Computed values

HfPt2O6 (No. 162) by hybrid DFT (HSE06) -> calculated band gap 3.28 eV
cristobalite-type boron arsenate, +1.2% biaxial strain in the (110) plane by DFT-PBEsol -> E_strained − E_unstrained 0.955 meV per atom, average in-plane stress (tensile positive) 1.440 GPa
ordered Ga0.5Al0.5As (No. 25) by DFT-PBEsol -> calculated band gap 1.05 eV
B11 TiAg (No. 129) by optB88-vdW (remark: doubtful: the average over energy may be far from the value at the Fermi level itself, and can even change the other way) -> mean density of states in a window of roughly ±0.2 eV centred on E_F 0.542 states/eV per atom
Cs2ScInBr6 (R-3) by DFT (r2SCAN) -> ΔE_f -1.91 eV per atom
AgPS (Pnma), at 3 GPa by DFT (LDA) -> volume 18.9 Å3/atom
HgTe (P63/mmc) by DFT-PBEsol -> volume 27.6 Å3/atom; vs experiment: HgTe (F-43m): volume 33.85 Å³/atom (diffraction)
Pt3TeS2Se3 (No. 8), -1% uniaxial strain along [010] by HSE06+D3(BJ) -> volume 19.1 Å3/atom
Mg2SnSiAs4 (I-4) by PBEsol+D3(BJ) -> m_h* (harmonic average over directions) 0.260 m_e
BaSr4O5 (C2/m) by rigid-ion Morse (force field) -> G_VRH 38.19 GPa, aggregate Young's modulus Y (VRH) 97.12 GPa, Voigt-Reuss-Hill Poisson ratio ν_VRH 0.271, polycrystalline longitudinal sound velocity 4.786 km s⁻¹, shear sound speed (polycrystalline) 2.681 km s⁻¹, Debye temperature Θ_D from the average sound velocity 340.6 K
Ta2Tl (No. 139) by DFT (r2SCAN) -> lowest zone-center optical phonon frequency (negative if imaginary) 110.6 cm-1
HIrS2 (P3m1) by PBEsol+SOC -> electron effective mass 0.48 m_e